Calculated properties

compound; symmetry; system; functional; result; expt.
SrTiO3; Amm2; -; GGA-PBE; volume 12.3 Å³ per atom; SrTiO3 (Pm-3m): volume = 11.85 Å³/atom (diffraction)
InPS4; I-4; Cd substituting for In, 1 in 5; PW91; "theoretical widest gap near the Fermi level 2.303 eV; theoretical gap between filled and empty levels 0.000 eV"; undoped InPS4 (I-4): band gap = 3.44 eV
tetragonal Sr2TiSnO6; P4/mmm; -; GGA-PBEsol; energy of formation -2.77 eV per atom; -
orthorhombic IrSbS; Pmn2_1; -; PBE0@PBE; "theoretical widest gap near the Fermi level 1.862 eV; theoretical gap between filled and empty levels 1.862 eV"; -
ZrGe2Si3N8; Pm; -; PET-MAD-S 1.6 (machine-learned potential); energy of formation -0.88 eV per atom; -
Ir2SbAsS2; P21; (001) surface, 5.9 Å film; HSE06@PBE; ionization potential 5.36 eV; -
trigonal NaTiWO4; P3m1; -; r²SCAN+D3(BJ); "density of states within about 0.2 eV of the Fermi level 0.328 states/eV per atom; spin polarisation near the Fermi level 44.13 %; largest spin moment on one atom 0.410 μB"; -
monoclinic SnPtS2Se2; C2/m; two-dimensional structure, N = 2 layers; r²SCAN+rVV10; theoretical band gap 0.69 eV; -